First-principles data

Co2Si-type Pd2Sn, indium substituting for tin (In(Sn)), substituted fraction x = 1/8 by OFR2 => density of states N(E) averaged over approximately EF ± 0.4 eV 0.342 states/eV per atom
Co1 Ga1 Ni1 Ti1 (F-43m), molybdenum substituting for titanium (Mo(Ti)), substituted fraction x = 1/8 by DFT (r2SCAN) => density of states N(E) averaged over approximately EF ± 0.4 eV 0.411 states/eV per atom, spin polarization around the Fermi energy -7.58 %, cell spin magnetic moment 17.1 μB, largest single-site spin moment (m_max) 1.493 μB
Bi1 O8 Pd6 (Fm-3m), neutral palladium vacancy (V(Pd)), supercell of 30 atoms by HSE12s => density of states N(E) averaged over approximately EF ± 0.4 eV 0.010 states/eV per atom
Ag1 Au4 Ca2 In6 Y4 Zn1 (Imm2) by N12 => density of states N(E) averaged over approximately EF ± 0.4 eV 0.397 states/eV per atom, ΔE_mix vs. Imm2 CaY2Au2AgIn3 and Imm2 CaY2Au2ZnIn3 -3.283 meV/atom
Ca3 Cu2 O5 (Immm), neutral copper vacancy (V(Cu)), supercell of 50 atoms by r2SCAN-L => density of states N(E) averaged over approximately EF ± 0.4 eV 0.177 states/eV per atom
YRh2Sn (P63/mmc), neutral Rh-on-Y antisite, 32-atom cell by r2SCAN+SOC => density of states N(E) averaged over approximately EF ± 0.4 eV 0.691 states/eV per atom
NiAs-type AlAs (P63/mmc), Ga substituting for Al, 1 in 24 by DFT (PBEsol) => density of states N(E) averaged over approximately EF ± 0.4 eV 0.250 states/eV per atom
Cu1 Fe1 Sb1 (R3m), manganese substituting for copper (Mn(Cu)) (8-fold site), substituted fraction x = 1/8 by hybrid DFT (HSE06) => density of states N(E) averaged over approximately EF ± 0.4 eV 0.327 states/eV per atom, spin polarization around the Fermi energy -15.69 %, cell spin magnetic moment 26.52 μB, largest single-site spin moment (m_max) 3.982 μB
Mo1 N6 Ta5 (P-6), phosphorus substituting for nitrogen (P(N)), 16.7% P-doped by hybrid DFT (HSE06) => density of states N(E) averaged over approximately EF ± 0.4 eV 0.218 states/eV per atom
La1 Ni4 Sc1 (F-43m), zirconium substituting for scandium (Zr(Sc)), substituted fraction x = 1/4 by vdW-DF2 => density of states N(E) averaged over approximately EF ± 0.4 eV 0.770 states/eV per atom
L12 TiPd3, sodium substituting for titanium (Na(Ti)), 11.1% Na-doped by rVV10 (remark: doubtful: the average over energy may be far from the value at the Fermi level itself, and can even change the other way) => density of states N(E) averaged over approximately EF ± 0.4 eV 0.422 states/eV per atom
C1 Si5 (Cm) by DFT (r2SCAN) => density of states N(E) averaged over approximately EF ± 0.4 eV 0.046 states/eV per atom
rock-salt manganese mononitride by DFT (PBEsol) (remark: not the ground state) => density of states N(E) averaged over approximately EF ± 0.4 eV 0.619 states/eV per atom, spin polarization around the Fermi energy -22.68 %, largest single-site spin moment (m_max) 2.385 μB; vs observed: MnN (theta-MnN, tetragonally distorted NaCl type, I4/mmm): ordered moment = 3.3 μB (for Mn, 300 K, neutron powder diffraction)
ScCu4In (F-43m), Zn substituting for Cu, 1 in 16 by hybrid DFT (HSE06) => density of states N(E) averaged over approximately EF ± 0.4 eV 0.258 states/eV per atom
MoRu6Al5 (Immm), Ir substituting for Ru (next to 7 Al and 1 Mo), 1 in 12 by hybrid DFT (HSE06) => density of states N(E) averaged over approximately EF ± 0.4 eV 0.241 states/eV per atom
Co6 Fe6 Ni1 Pd1 (Amm2) by DFT (r2SCAN) => density of states N(E) averaged over approximately EF ± 0.4 eV 0.584 states/eV per atom, spin polarization around the Fermi energy -56.06 %, largest single-site spin moment (m_max) 3.014 μB
La2 Pd4 Sc1 Si3 (P-4m2) by HISS => density of states N(E) averaged over approximately EF ± 0.4 eV 0.459 states/eV per atom
Al3 Fe2 Si1 (Fd-3m), platinum substituting for iron (Pt(Fe)), substituted fraction x = 1/8 by DFT (r2SCAN) (remark: doubtful: the cells may be in different spin or electronic states, so their differences needn't come from the stated change) => density of states N(E) averaged over approximately EF ± 0.4 eV 0.453 states/eV per atom, cell spin magnetic moment 3.709 μB
Si3 Ti1 W1 Zr3 (P-6c2), neutral zirconium interstitial (Zr(i)), supercell of 32 atoms by AM05 => density of states N(E) averaged over approximately EF ± 0.4 eV 0.586 states/eV per atom
Mg1 S1 Sc3 (Pm-3m), selenium substituting for sulfur (Se(S)), 12.5% Se-doped by r2SCAN+rVV10 => density of states N(E) averaged over approximately EF ± 0.4 eV 0.776 states/eV per atom
Al1 Pd2 S3 (Cm) by DFT (PBEsol) => density of states N(E) averaged over approximately EF ± 0.4 eV 0.331 states/eV per atom
2H-tantalum disulphide, zirconium substituting for tantalum (Zr(Ta)), substituted fraction x = 1/8 by HISS (remark: doubtful: the cells may differ in a second way, such as a distortion that only some of them made, so their differences needn't come from the stated change) => density of states N(E) averaged over approximately EF ± 0.4 eV 0.353 states/eV per atom
Pt1 S4 V1 (C2/m), neutral sulfur vacancy (Vac(S)) (next to 2 Pt and 1 V), supercell of 36 atoms by HSE06+D3(BJ) => density of states N(E) averaged over approximately EF ± 0.4 eV 0.073 states/eV per atom, spin polarization around the Fermi energy 25.49 %, cell spin magnetic moment 6.004 μB, largest single-site spin moment (m_max) 1.471 μB
Mg2Ag3In (Cmmm) by r2SCAN+SOC => density of states N(E) averaged over approximately EF ± 0.4 eV 0.210 states/eV per atom
La8As3PSe4 (C2) by AM05 => density of states N(E) averaged over approximately EF ± 0.4 eV 0.419 states/eV per atom
Sc7 Si2 Te2 (Imm2), bromine substituting for tellurium (Br(Te)) (7-fold site), substituted fraction x = 1/6 by hybrid DFT (HSE06) => density of states N(E) averaged over approximately EF ± 0.4 eV 0.601 states/eV per atom
Ta5VC3 (P3m1), neutral V-on-Ta antisite (site 3 of 5), 36-atom cell by HISS => density of states N(E) averaged over approximately EF ± 0.4 eV 0.255 states/eV per atom
rhombohedral lanthanum iron oxide, calcium substituting for lanthanum (Ca(La)), 25% Ca-doped by DFT (r2SCAN) => density of states N(E) averaged over approximately EF ± 0.4 eV 0.236 states/eV per atom, spin polarization around the Fermi energy -6.42 %, cell spin magnetic moment 18.33 μB, largest single-site spin moment (m_max) 3.804 μB
Mo1 Pt1 Se6 V1, neutral antisite molybdenum on the selenium sublattice (Mo(Se)) (next to 2 Mo and 1 Pt) in a sheet, supercell of 27 atoms by optB86b-vdW => density of states N(E) averaged over approximately EF ± 0.4 eV 0.486 states/eV per atom
SrIrZnO5 (C2/c), neutral O vacancy (site 2 of 3), 32-atom cell by DFT (r2SCAN) (remark: doubtful: the cells may be in different spin or electronic states, so their differences needn't come from the stated change) => density of states N(E) averaged over approximately EF ± 0.4 eV 0.235 states/eV per atom, spin polarization around the Fermi energy -65.08 %, cell spin magnetic moment 6 μB, largest single-site spin moment (m_max) 1.169 μB
Ag1 F4 Pd1 (P2_1/c) by WC (remark: doubtful: a missing or small moment may come from starting with too little spin, or none) => density of states N(E) averaged over approximately EF ± 0.4 eV 0.414 states/eV per atom
Co4GaSe8 (I-4m2) by hybrid DFT (HSE06) => density of states N(E) averaged over approximately EF ± 0.4 eV 0.324 states/eV per atom